1. Y₂Ni₃PCl [R3m], uniaxial ε_[0001] = +2%, ε_⊥ = 0: PBE DOS within ~0.2 eV of E_F 0.514 states/eV per atom, strain-induced change in total energy 1.505 meV atom⁻¹, axial stress under uniaxial loading (tensile positive) 1.638 GPa
2. PtCd₂ [Fm3̄m]: rSCAN DOS within ~0.2 eV of E_F 0.293 states/eV per atom, mean Fermi speed 11.24 10⁵ m/s
3. ScCo₃B₂ [P6/mmm]: LAK DOS within ~0.2 eV of E_F 0.542 states/eV per atom
4. RuIrGeSi [P4mm]: LDA DOS within ~0.2 eV of E_F 0.506 states/eV per atom, mean Fermi speed 4.686 10⁵ m/s
5. Hf₄CN₃ [Cmmm]: TPSS DOS within ~0.2 eV of E_F 0.248 states/eV per atom
6. GeCSn6 [Cm]: LAK DOS within ~0.2 eV of E_F 0.162 states/eV per atom
7. Na₃Hg₂ [P4/mbm]: r²SCAN (remark: doubtful) DOS within ~0.2 eV of E_F 0.517 states/eV per atom
8. α-nickel(II) sulfide [P6₃/mmc], initialized in the P63/mmc phase: PBEsol DOS within ~0.2 eV of E_F 0.661 states/eV per atom, mean Fermi speed 3.348 10⁵ m/s
9. PtPdTe₄ [C2/m], +1.6% (001) biaxial strain: optB88-vdW DOS within ~0.2 eV of E_F 0.456 states/eV per atom
10. beta-zirconium, external pressure of 1.5 GPa: PBE DOS within ~0.2 eV of E_F 1.767 states/eV per atom, mean Fermi speed 4.078 10⁵ m/s
11. β-PtAl: PBEsol DOS within ~0.2 eV of E_F 0.335 states/eV per atom, mean Fermi speed 9.368 10⁵ m/s, ΔE relative to P213 112.3 meV atom⁻¹
12. Sc₃LaN [Pm3̄m]: LDA DOS within ~0.2 eV of E_F 1.194 states/eV per atom, Voigt–Reuss–Hill shear modulus 32.47 GPa, aggregate Young's modulus Y (VRH) 86.48 GPa, second-order elastic constant C11 109.2 GPa, second-order elastic constant C12 73.85 GPa, second-order elastic constant C44 48.73 GPa
13. Pt₆GeSi₂ [P6̄2m]: r²SCAN DOS within ~0.2 eV of E_F 0.209 states/eV per atom
14. VSnS2Se2 [P3m1]: LDA DOS within ~0.2 eV of E_F 0.390 states/eV per atom, spin polarisation near the Fermi level 76.67 %, largest local spin magnetic moment μ_spin 1.383 μ_B
15. AsTe [Fm3̄m], +1.6% strain applied along the [111] axis: WC (remark: doubtful) DOS within ~0.2 eV of E_F 0.579 states/eV per atom, mean Fermi speed 14.27 10⁵ m/s
16. TiNbMoSi₆ [P2]: rSCAN DOS within ~0.2 eV of E_F 0.310 states/eV per atom
17. Cs₂AuTlI₆ [P4/mmm], external pressure of 4 GPa: PBE (remark: doubtful) DOS within ~0.2 eV of E_F 0.204 states/eV per atom
18. Sr₂FeTaO₆ [P4/mmm]: r²SCAN DOS within ~0.2 eV of E_F 0.144 states/eV per atom, spin polarisation near the Fermi level -67.49 %, largest local spin magnetic moment μ_spin 3.995 μ_B
19. FePtPdNi [Pmmm]: LAK DOS within ~0.2 eV of E_F 0.533 states/eV per atom, mean Fermi speed 4.287 10⁵ m/s, spin polarisation near the Fermi level -61.94 %, largest local spin magnetic moment μ_spin 3.475 μ_B
20. ZrSi2-type hafnium digermanide, -1% (001) biaxial strain: LAK DOS within ~0.2 eV of E_F 0.258 states/eV per atom
21. Ru₃Ir₂Co [C2/m], +1% (100) biaxial strain, out-of-plane dimension fixed: PBEsol DOS within ~0.2 eV of E_F 1.075 states/eV per atom, spin polarisation near the Fermi level -1.90 %, largest local spin magnetic moment μ_spin 0.743 μ_B, strain-induced change in total energy 6.296 meV atom⁻¹, mean in-plane stress σ_∥ (positive = tensile) 7.692 GPa
22. zirconium nitride [P6₃/mmc], initialized in the P63/mmc phase: PBE DOS within ~0.2 eV of E_F 0.271 states/eV per atom, total energy with respect to the NaCl-type structure 47.43 meV atom⁻¹
23. rock-salt HfN [Fm-3m], +1.2% biaxial strain in the (111) plane: SCAN DOS within ~0.2 eV of E_F 0.294 states/eV per atom, mean Fermi speed 11.08 10⁵ m/s
24. Pt2SSe2Te [Pm]: LAK DOS within ~0.2 eV of E_F 0.175 states/eV per atom
25. LaAu2 [P6/mmm]: SCAN DOS within ~0.2 eV of E_F 0.692 states/eV per atom, mean Fermi speed 4.996 10⁵ m/s
26. RuFe₆ [C2/m], +1.5% strain applied along the [010] axis: LDA DOS within ~0.2 eV of E_F 1.021 states/eV per atom, spin polarisation near the Fermi level 23.32 %, largest local spin magnetic moment μ_spin 2.301 μ_B
27. LaCrGe₃ [P6₃/mmc], -1.5% strain applied along the [112̄0] axis: r²SCAN DOS within ~0.2 eV of E_F 0.393 states/eV per atom, spin polarisation near the Fermi level 33.16 %, largest local spin magnetic moment μ_spin 2.363 μ_B [observed: unstrained LaCrGe3 (hexagonal BaNiO3-type, P63/mmc): ordered moment 1.25 μB (for Cr)]
28. Hg₂AsI [R3m]: PBE DOS within ~0.2 eV of E_F 0.084 states/eV per atom
29. PtNiSi [F-43m]: PBEsol DOS within ~0.2 eV of E_F 0.598 states/eV per atom, mean Fermi speed 6.765 10⁵ m/s
30. nickel [Fm3̄m]: PBEsol DOS within ~0.2 eV of E_F 1.649 states/eV per atom, mean Fermi speed 2.843 10⁵ m/s, spin polarisation near the Fermi level -79.28 %, Voigt–Reuss–Hill shear modulus 105.7 GPa, aggregate Young's modulus Y (VRH) 274.5 GPa, second-order elastic constant C11 312.6 GPa [observed: shear modulus 80 GPa, Young's modulus 200 GPa (annealed), C11 246.5 GPa (cubic, single crystal, 298 K)]
31. HfZr2Ti2N5 [R-3m]: rSCAN DOS within ~0.2 eV of E_F 0.367 states/eV per atom
32. CoTi [Pm-3m], on the lattice of CoGa: LDA DOS within ~0.2 eV of E_F 1.159 states/eV per atom, mean Fermi speed 3.698 10⁵ m/s, largest local spin magnetic moment μ_spin 0.000 μ_B